{"compound": "La4Sb3", "space_group": "I-43d", "method": "r²SCAN+rVV10", "volume [Å³/atom]": 32, "measured": "volume 31.89 Å³/atom (diffraction)"}
{"compound": "ScAsO3", "space_group": "#160", "method": "r2SCAN meta-GGA", "density [g/cm³]": 3.84, "energy above competing phases [meV/atom]": 29, "cohesive energy [eV/atom]": 5.62}
{"compound": "rock-salt MgSe", "method": "AMSET without the carriers' screening of phonons (r²SCAN's bands fitted to HSE06's, with spin-orbit coupling)", "share of polar phonons in the pure crystal's scattering of holes at 600 K [%]": 95, "ratio of the best axis's peak power factor with holes at 600 K by AMSET to the worst axis's at that doping": 1.0, "peak power factor with holes at 600 K by AMSET along the best axis [μW/(cm K²)]": 8.6, "conductivity with 10¹⁹ holes per cm³ at 600 K by AMSET [S/cm]": 8, "mobility with 10¹⁹ holes per cm³ at 600 K by AMSET [cm²/(V s)]": 5}
{"compound": "MgCdSn2P4", "space_group": "I-4", "system": "temperature: 300", "method": "Boltzmann equation in PBEsol", "mean lattice thermal conductivity at 300 K by the Boltzmann equation in PBEsol [W/(m K)]": 12.72, "lattice thermal conductivity in its worst direction at 300 K by the Boltzmann equation in PBEsol [W/(m K)]": 12.71, "ratio of the best direction's lattice thermal conductivity to the worst's at 300 K by the Boltzmann equation in PBEsol": 1.00, "mean width of the phonons, as a share of their frequency, at 300 K by the Boltzmann equation in PBEsol [%]": 0.62, "share of the lattice thermal conductivity that is tunnelling between modes at 300 K by the Boltzmann equation in PBEsol [%]": 0.42}